Simulation summary

C1 Fe2 Ru1 Zn1 in P4/mmm, pressure: 5 GPa by TM => magnetic moment 0.79 μB per atom
Fe2 Mn1 Sn1 in P4/mmm by BLYP => magnetic moment 0.29 μB per atom [experimental value: Fe2 Mn1 Sn1 (P63/mmc): saturation moment per atom = 1.468 μB (polycrystal, 10 K)]
Er1 Rb1 S2 in R-3m, uniaxial strain ∥ [1-100]: +2% by AK13 => magnetic moment 0.75 μB per atom
CaCr2In4 in I4/mmm by PBEsol (remark: not the ground state) => magnetic moment 0.93 μB per atom
Ge1 Mn2 Rh3 in P63/mmc, at the lattice parameters of Mn2Co3Ge by HSE12s => magnetic moment 1.52 μB per atom
Hg1 Mn1 Zn3 Zr1 in R3m by r2SCAN => magnetic moment 0.32 μB per atom
Fe1 Mn1 Ni4 Pt2 in Pmm2, (001) biaxial strain, ε = +1.6% by BEEF-vdW => magnetic moment 1.23 μB per atom
Co3 Ni3 Pd2 in Pmmm by HSE12s => magnetic moment 1.25 μB per atom
Ag5 Ni3 in Cmmm, FM spin arrangement by WC (remark: doubtful) => magnetic moment 0.08 μB per atom
As1 Te1 U1 in P4/nmm, (001) biaxial strain, ε = +4.5% by PBEsol => magnetic moment 0.72 μB per atom [experimental value: unstrained As1 Te1 U1 (I4/mmm): saturation moment per atom = 0.43 μB (magnetization)]
Au5 Co1 in Cmmm by r2SCAN => magnetic moment 0.32 μB per atom
Co1 Ir1 Nb2 Ni8 in P-4m2 by r2SCAN => magnetic moment 0.34 μB per atom
Co3Pd5 in P4/mmm by r2SCAN => magnetic moment 0.98 μB per atom
Mn1 Pd8 in I4/mmm by HSE06 => magnetic moment 0.81 μB per atom
Cr1 Hf2 Mn1 in Fm-3m by r2SCAN => magnetic moment 0.70 μB per atom
Ag1 Co3 Ir2 in P3m1 by optB88-vdW => magnetic moment 0.95 μB per atom
LaFe2AlO6 in P4/mmm by HSEsol => magnetic moment 0.87 μB per atom
Al1 Fe3 in Fm-3m, +2% (111) biaxial strain, out-of-plane dimension fixed by HSE06 => magnetic moment 2.00 μB per atom [experimental value: unstrained Al1 Fe3 (Fm-3m): saturation moment per atom = 1.3 μB]
Co1 Hf4 Ir2 in R-3m by TM => magnetic moment 0.14 μB per atom
VS3 in Cmcm, on the lattice of NbS3 by rVV10 => magnetic moment 0.25 μB per atom
Mg1 O5 V2 in Cmcm, pressure: 12 GPa by r2SCAN => magnetic moment 0.25 μB per atom
Au1 Co2 Cu1 Pt4 in P4mm, (110) biaxial strain, ε = +3% by HSE06 => magnetic moment 0.69 μB per atom
C10H14FeN4O12 in P-1, at 8 GPa by B1WC => magnetic moment 0.10 μB per atom
Nb1 O6 Sr2 V1 in C2/m, magnetic moments reversed on every other (010) plane by r2SCAN => magnetic moment 0.00 μB per atom
Hf1 Ni6 Zn1 in P-6m2 by OFR2 => magnetic moment 0.08 μB per atom
Fe1 Pd2 Se2 in Ibam by PBEsol => magnetic moment 0.04 μB per atom
Am1 N1 Te1 in P4/nmm by HSEsol => magnetic moment 1.51 μB per atom
BaIrSiO6 in P312, +2.25% shear strain between [0001] and [11-20] by LDA => magnetic moment 0.08 μB per atom
Al2 Fe1 Ir2 Mn1 Nb2 in P-4m2, (001) biaxial strain, ε = +1.5% by LDA => magnetic moment 0.10 μB per atom
Au3 Ni8 Pd1 in P-6m2 by optPBE-vdW => magnetic moment 0.35 μB per atom
Fe1 Ni3 Rh3 in I4mm by r2SCAN => magnetic moment 1.13 μB per atom
Ga2 Mn1 Ni3 in P-3m1, up-up-down magnetic order by LDA => magnetic moment 0.21 μB per atom